Calculated properties

## Ni4ScB2 (I4_1/amd, No. 141)
r2SCAN results
ΔH_f: -0.48 eV atom⁻¹

## beta-cadmium uranate
PBE results
ΔH_f: -2.44 eV atom⁻¹

## Hg2Cu4Na2S5 (Fmm2, No. 42)
r2SCAN results
ΔH_f: -0.45 eV atom⁻¹

## RhUGe2 (Immm, No. 71)
r2SCAN results
V/N: 19.2 A^3/atom

## VCa2Cl6 (R-3, No. 148)
PBE results
crystal density: 2.12 g/cm3
E_hull (compound itself excluded from the hull): 27 meV per atom
atomisation energy per atom: 3.99 eV atom⁻¹

## Ir2BaP2 (I4/mmm, No. 139)
r2SCAN results
V/N: 20.0 A^3/atom
lab value: volume = 19.58 Å³/atom (diffraction)

## Mg2CdP2 (P3m1)
HSE06 results
calculated min. direct gap: 1.72 eV

## Co2TaTi2Si3 (Cmcm, No. 63)
PBE results
calculated band-gap energy: 0.00 eV

## CoTl2I4 (P2_1, No. 4)
r2SCAN+U results
calculated min. direct gap: 2.42 eV

## WCu2O5 (P-1, No. 2)
r2SCAN results
V/N: 11.4 A^3/atom

## lanthanum yttrium oxide (R3c, No. 161)
r2SCAN results
ΔH_f: -3.75 eV atom⁻¹

## Re3O5Cl8 (C2)
r2SCAN+rVV10 results
remark: the magnetic order is undecided
maximum local magnetic moment: 0.36 Bohr magnetons
volume magnetization μ_0M: 0.04 T
absolute value of the spin polarization at E_F: 57 %

## TeSe2 (P2, No. 3)
r2SCAN+D3 results
V/N: 30.7 A^3/atom

## oP10-iron tetraboride
PBE results
magnetic moment: 0.00 μB/atom

## Ga8CoHf2 (P4/mmm, No. 123)
r2SCAN results
magnetic moment: 0.00 μB/atom

## Ca2BN2Cl (R-3m, No. 166)
r2SCANh results
calculated min. direct gap: 4.54 eV
crystal density: 2.44 g/cm3
E_hull (compound itself excluded from the hull): -47 meV per atom
lab value: Ca2BN2Cl (orthorhombic): density = 2.5 g/cm³ (from X-ray cell); Ca2BN2Cl (Pnma): band gap = 3.99 eV (powder, diffuse reflectance)